RhV4Nb in F-43m by PET-OMat-S (machine-learned potential) (remark: without LO-TO splitting) -> highest zone-center phonon 394 cm-1
InPdLa in P-6m2 by AM05 -> formation energy -0.67 eV/atom
ScGe2SbTe5 in P3m1, external pressure of 1 GPa by r2SCAN+rVV10 -> hole mass (harmonic mean over directions) 0.086 m_e
C6H8As2 in P21/c, external pressure of 4 GPa by HISS+SOC -> computed band gap 1.79 eV
TaAl2NaO6 in R-3 by MACE-MPA-0 (machine-learned potential) -> bulk modulus 135 GPa
MoNb2Ta2P5 in P-6m2, P-6m2 ordering, 13% unlike pairs by MS1 -> density of states within about 0.4 eV of the Fermi level 0.287 states/eV per atom
hexagonal ZrO in P-62m by r²SCAN -> bulk modulus 211 GPa
K3CeSb2S8 in P21/c by PBEsol -> volume 29.6 Å³/atom
Co8Fe2Nb in C2/m by PET-OMat-S (machine-learned potential) (remark: without LO-TO splitting) -> highest zone-center phonon 266 cm-1
Sn3Ti2S5Se5 in Cm, ε_biax = +4.5% in the (001) plane by r2SCAN+D3(BJ) -> longest distance from Ti to its first shell of neighbours 2.812 Å, strain normal to the (001) plane -3.832 %
carbonyl sulphide in R3m, ε_biax = +1% in the (10-10) plane by rVV10 -> computed smallest direct gap 4.601 eV
MnLi5Na3O6 in Cmc21 by PBE+U -> formation energy -1.86 eV/atom
NaYSSe in R3m by DD-r2SCANH -> onset of strong absorption (10 per μm) 4.398 eV, reflectance at 589 nm 15.26 %, refractive index at 589 nm 2.282, extinction coefficient at 589 nm 0.000, refractive index at 193 nm 2.634, extinction coefficient at 193 nm 0.916
C18H10Cl2P2O4 in P21/c by r2SCAN+rVV10 -> density of states within about 0.4 eV of the Fermi level 0.073 states/eV per atom
orthorhombic divanadium pentoxide in Pmmn, [001]–[010] shear strain: +1.5% by MS-PBEl -> computed band gap 2.03 eV [observed: unstrained V2O5 (orthorhombic layered (Pmmn)): optical gap 2.38 eV (optical reflectance)]
ZnCu2Ba2O2S2 in I4/mmm by r2SCAN0 -> computed band gap 3.00 eV
SnIn2AgAu2 in R3m, -3.6% biaxial strain parallel to (0001), zero out-of-plane strain by PBEsol (remark: doubtful) -> energy relative to the unstrained cell 36.83 meV/atom
Tl2CdZnF6 in Fm-3m by PBEsol -> computed band gap 3.83 eV
BiSbTe3 in R3m by MS-PBEl (remark: doubtful: it relaxed to a cell whose proportions differ from the given one's by over 8%) -> formation energy 0.01 eV/atom
GaRuMn2 in P4/mmm, lattice fixed to that of Mn2FeGa by MS2 -> computed band gap 0.00 eV
AlInZrNb in P4mm by HSE06 (remark: doubtful) -> mean Fermi velocity 5.199 10⁵ m/s
TaTi5SiC3 in P3m1 by HSE06 -> density of states within about 0.2 eV of the Fermi level 0.361 states/eV per atom
Ga6InAs7 in R3 by PBEsol -> volume 23.4 Å³/atom
MoW4Nb3 in I4/mmm, I4/mmm ordering, 42% unlike pairs by PBEsol -> volume 16.2 Å³/atom
HfZr2MoN4 in C2 by PBEsol -> volume 11.2 Å³/atom
PtHfSe4 in P1, Cm ordering, 33% unlike pairs by rev-vdW-DF2 -> computed band gap 0.27 eV
ordered Sb2S0.5Se2.5 in C2/m by r²SCAN -> density 5.208 g/cm³, mean distance to the nearest neighbour 2.651 Å, lattice constant a 18.40 Å, lattice constant b 4.050 Å, lattice constant c 7.961 Å, β of the conventional cell 100.8 °
Ni9ZnP2 in P4/mmm by SevenNet-0 (machine-learned potential) -> formation energy -0.24 eV/atom
Ag2SiS3 in P21/c, ε_biax = +2% in the (001) plane by HSE06 -> computed smallest direct gap 2.735 eV
FeCo in R-3m by rMS-RPBEl -> formation energy 0.01 eV/atom
Pd in Fm-3m, -1.5% biaxial strain in the (111) plane by LAK -> volume 16.1 Å³/atom [observed: unstrained Pd (Fm-3m): volume 14.71 Å³/atom (diffraction)]
Co5Rh3 in I-4m2 by PET-OMat-S (machine-learned potential) -> shear modulus (Hill average) 91.22 GPa, Young's modulus (Hill average) 202.8 GPa, elastic constant C11 153.3 GPa, elastic constant C12 58.55 GPa, elastic constant C13 49.77 GPa, elastic constant C33 160.8 GPa